r2SCAN+rVV10 run on MnO(OH) [Cm] finished: V/N = 9.1 Å³/atom [lab value: MnO(OH) (Pnma): volume 8.72 Å³/atom (diffraction)]